hybrid DFT (HSE06) run on PbTiO₃ (space group Amm2, #38) finished: calculated direct band gap = 3.55 eV
hybrid DFT (HSE06) run on Sr₃BiP (space group P2₁/c, #14) finished: calculated direct band gap = 0.99 eV, calculated band gap with SOC = 0.64 eV
hybrid DFT (HSE06) run on La₃BiSe₆ (space group Pnnm, #58) finished: calculated direct band gap = 1.38 eV, calculated band gap with SOC = 1.33 eV
hybrid DFT (HSE06) run on CaFeO2 (space group P-421m) finished: calculated direct band gap = 2.48 eV
hybrid DFT (HSE06) run on Hg4CdTe4Se (space group I-4) finished: calculated direct band gap = 0.21 eV
hybrid DFT (HSE06) run on Ga3AsSe3 (space group Cm) finished: calculated direct band gap = 1.36 eV, calculated band gap with SOC = 1.31 eV; vs expt.: Ga2.25As0.75Se2.25 (alloy, sphalerite, F-43m): band gap = 1.7 eV (conductivity and Hall vs temperature)
hybrid DFT (HSE06) run on Lu3Ga5O12 (space group Ia-3d) finished: calculated direct band gap = 5.21 eV; vs expt.: optical gap = 5.53 eV (295 K, absorption onset)
hybrid DFT (HSE06) run on ordered In₂Se₀.₅S₂.₅ (space group P3m1, #156) finished: calculated direct band gap = 1.25 eV, calculated band gap with SOC = 1.10 eV